DFT results

compound	symmetry	measured	theory	remark	result
Zr2V2FeCo	P21/m	-	r²SCAN	-	maximum atomic magnetic moment μ_max 2.33 Bohr magnetons; saturation magnetic polarisation Js 0.00 T; modulus of the electron spin polarization P(EF) 0.00 %; energy gain of the FM state over the most stable alternative spin configuration -20 meV per magnetic atom
σ-Ni2P2O7	-	-	r2SCAN+U	-	maximum atomic magnetic moment μ_max 1.74 Bohr magnetons; saturation magnetic polarisation Js 0.00 T; energy gain of the FM state over the most stable alternative spin configuration -3 meV per magnetic atom
orthorhombic CrB	-	-	r²SCAN	-	maximum atomic magnetic moment μ_max 0.59 Bohr magnetons; saturation magnetic polarisation Js 0.00 T; modulus of the electron spin polarization P(EF) 0.00 %; energy gain of the FM state over the most stable alternative spin configuration -8 meV per magnetic atom
orthorhombic Fe2Zn	#63	-	r²SCAN	-	maximum atomic magnetic moment μ_max 2.77 Bohr magnetons; saturation magnetic polarisation Js 1.64 T; modulus of the electron spin polarization P(EF) 46 %; energy gain of the FM state over the most stable alternative spin configuration 39 meV per magnetic atom
orthorhombic TiVO4	#20	-	r2SCAN+U	-	maximum atomic magnetic moment μ_max 0.81 Bohr magnetons; saturation magnetic polarisation Js 0.17 T; energy gain of the FM state over the most stable alternative spin configuration 1 meV per magnetic atom
monoclinic Gd2O3	-	-	r2SCAN+rVV10	the magnetic order is undecided	maximum atomic magnetic moment μ_max 6.85 Bohr magnetons; saturation magnetic polarisation Js 0.00 T; energy gain of the FM state over the most stable alternative spin configuration -4 meV per magnetic atom
6H-BaFeO3	P63/mmc	BaFeO3 (cubic perovskite, Pm-3m): saturation moment per atom 0.7 μB (powder, in a saturating field, magnetisation)	r2SCAN+rVV10	the magnetic order is undecided	maximum atomic magnetic moment μ_max 3.63 Bohr magnetons; saturation magnetic polarisation Js 0.63 T; modulus of the electron spin polarization P(EF) 100 %; energy gain of the FM state over the most stable alternative spin configuration 4 meV per magnetic atom
triclinic Li2CuW2O8	#2	ordered moment 0.65 μB (for Cu, at 1.5 K, by neutron diffraction, on a polycrystal)	r2SCAN+U	-	maximum atomic magnetic moment μ_max 0.73 Bohr magnetons; saturation magnetic polarisation Js 0.00 T; energy gain of the FM state over the most stable alternative spin configuration -1 meV per magnetic atom
tetragonal Ti2AuAl	#139	-	r²SCAN	-	maximum atomic magnetic moment μ_max 0.88 Bohr magnetons; saturation magnetic polarisation Js 0.40 T; modulus of the electron spin polarization P(EF) 31 %; energy gain of the FM state over the most stable alternative spin configuration 16 meV per magnetic atom
Ca2GdO3	P-3m1	-	r2SCAN+rVV10	-	maximum atomic magnetic moment μ_max 6.95 Bohr magnetons; saturation magnetic polarisation Js 0.00 T; modulus of the electron spin polarization P(EF) 0.00 %; energy gain of the FM state over the most stable alternative spin configuration -34 meV per magnetic atom
Ba4Mg	I4/mmm	-	r²SCAN	the magnetic order is undecided	maximum atomic magnetic moment μ_max 0.11 Bohr magnetons; saturation magnetic polarisation Js 0.00 T; modulus of the electron spin polarization P(EF) 38 %
rhombohedral Ba3NiO4	#148	-	r2SCAN+U	-	maximum atomic magnetic moment μ_max 1.47 Bohr magnetons; saturation magnetic polarisation Js 0.00 T; energy gain of the FM state over the most stable alternative spin configuration -1 meV per magnetic atom
Li15Mg4Ge	P4/mmm	-	r2SCAN+rVV10	the magnetic order is undecided	maximum atomic magnetic moment μ_max 0.04 Bohr magnetons; saturation magnetic polarisation Js 0.02 T; modulus of the electron spin polarization P(EF) 9 %
orthorhombic VTe3	#63	-	r2SCAN+rVV10	-	maximum atomic magnetic moment μ_max 1.06 Bohr magnetons; saturation magnetic polarisation Js 0.00 T; modulus of the electron spin polarization P(EF) 0.00 %; energy gain of the FM state over the most stable alternative spin configuration -19 meV per magnetic atom
monoclinic Ca3NbV12O32	#12	-	r2SCAN+U	the magnetic order is undecided	maximum atomic magnetic moment μ_max 1.42 Bohr magnetons; saturation magnetic polarisation Js 0.13 T; modulus of the electron spin polarization P(EF) 100 %; energy gain of the FM state over the most stable alternative spin configuration 0.0 meV per magnetic atom
orthorhombic Dy3Fe2Si3	#63	-	r²SCAN	4f moments left out	maximum atomic magnetic moment μ_max 2.40 Bohr magnetons; saturation magnetic polarisation Js 0.00 T; modulus of the electron spin polarization P(EF) 0.00 %; energy gain of the FM state over the most stable alternative spin configuration -53 meV per magnetic atom
V15WP64	C2	-	r²SCAN	-	maximum atomic magnetic moment μ_max 1.71 Bohr magnetons; saturation magnetic polarisation Js 0.01 T
L21 Co2TiGa	-	saturation moment per atom 0.2 μB (L2_1)	r²SCAN	-	maximum atomic magnetic moment μ_max 1.17 Bohr magnetons; saturation magnetic polarisation Js 0.00 T; modulus of the electron spin polarization P(EF) 0.00 %; energy gain of the FM state over the most stable alternative spin configuration -41 meV per magnetic atom
orthorhombic MgCoO3	#63	-	r²SCAN	-	maximum atomic magnetic moment μ_max 0.68 Bohr magnetons; saturation magnetic polarisation Js 0.27 T; energy gain of the FM state over the most stable alternative spin configuration 7 meV per magnetic atom
tetragonal Co8Ni23Pd	#123	-	r²SCAN	the magnetic order is undecided	maximum atomic magnetic moment μ_max 2.04 Bohr magnetons; saturation magnetic polarisation Js 1.11 T; modulus of the electron spin polarization P(EF) 69 %; energy gain of the FM state over the most stable alternative spin configuration 39 meV per magnetic atom
monoclinic CrTa2S6	#12	-	r2SCAN+rVV10	the magnetic order is undecided	maximum atomic magnetic moment μ_max 2.54 Bohr magnetons; saturation magnetic polarisation Js 0.17 T; modulus of the electron spin polarization P(EF) 48 %; energy gain of the FM state over the most stable alternative spin configuration 1 meV per magnetic atom
cubic Co2SiO4	#227	Co2SiO4 (olivine, Pnma): ordered moment 3.3 μB (for Co, neutron diffraction)	r²SCAN	the magnetic order is undecided	maximum atomic magnetic moment μ_max 2.56 Bohr magnetons
rhombohedral Hf2CuAl3	#166	-	r²SCAN	the magnetic order is undecided	maximum atomic magnetic moment μ_max 0.18 Bohr magnetons; saturation magnetic polarisation Js 0.07 T; modulus of the electron spin polarization P(EF) 17 %; energy gain of the FM state over the most stable alternative spin configuration 3 meV per magnetic atom
triclinic Cu5O2(AsO4)2	#2	-	HSE06	-	maximum atomic magnetic moment μ_max 0.75 Bohr magnetons; saturation magnetic polarisation Js 0.00 T; energy gain of the FM state over the most stable alternative spin configuration -8 meV per magnetic atom
Au3In20TiSe32	Fmm2	-	r2SCAN+rVV10	the magnetic order is undecided	maximum atomic magnetic moment μ_max 1.32 Bohr magnetons; saturation magnetic polarisation Js 0.00 T; modulus of the electron spin polarization P(EF) 0.00 %; energy gain of the FM state over the most stable alternative spin configuration -2 meV per magnetic atom
PbV4O9	P4/n	-	r2SCAN+U	-	maximum atomic magnetic moment μ_max 0.70 Bohr magnetons; saturation magnetic polarisation Js 0.00 T; energy gain of the FM state over the most stable alternative spin configuration -2 meV per magnetic atom
Zr2Sn	I4/mmm	-	r²SCAN	the magnetic order is undecided	maximum atomic magnetic moment μ_max 0.26 Bohr magnetons; saturation magnetic polarisation Js 0.00 T; modulus of the electron spin polarization P(EF) 0.00 %; energy gain of the FM state over the most stable alternative spin configuration -3 meV per magnetic atom
orthorhombic Cu2NiO3	#59	-	r²SCAN	-	maximum atomic magnetic moment μ_max 1.57 Bohr magnetons; saturation magnetic polarisation Js 0.00 T; energy gain of the FM state over the most stable alternative spin configuration -105 meV per magnetic atom
hexagonal LaVGe3	#194	-	r2SCAN+rVV10	-	maximum atomic magnetic moment μ_max 1.53 Bohr magnetons; saturation magnetic polarisation Js 0.00 T; modulus of the electron spin polarization P(EF) 0.00 %; energy gain of the FM state over the most stable alternative spin configuration -129 meV per magnetic atom
orthorhombic Fe2Ir	#63	-	r²SCAN	-	maximum atomic magnetic moment μ_max 3.21 Bohr magnetons; saturation magnetic polarisation Js 2.09 T; modulus of the electron spin polarization P(EF) 31 %; energy gain of the FM state over the most stable alternative spin configuration 77 meV per magnetic atom
Ti6Sn2N	P-3m1	-	r²SCAN	the magnetic order is undecided	maximum atomic magnetic moment μ_max 0.23 Bohr magnetons; saturation magnetic polarisation Js 0.00 T; modulus of the electron spin polarization P(EF) 0.00 %; energy gain of the FM state over the most stable alternative spin configuration -3 meV per magnetic atom
hexagonal Y6CoBi2	#189	-	r²SCAN	-	maximum atomic magnetic moment μ_max 1.34 Bohr magnetons; saturation magnetic polarisation Js 0.16 T; modulus of the electron spin polarization P(EF) 35 %; energy gain of the FM state over the most stable alternative spin configuration 21 meV per magnetic atom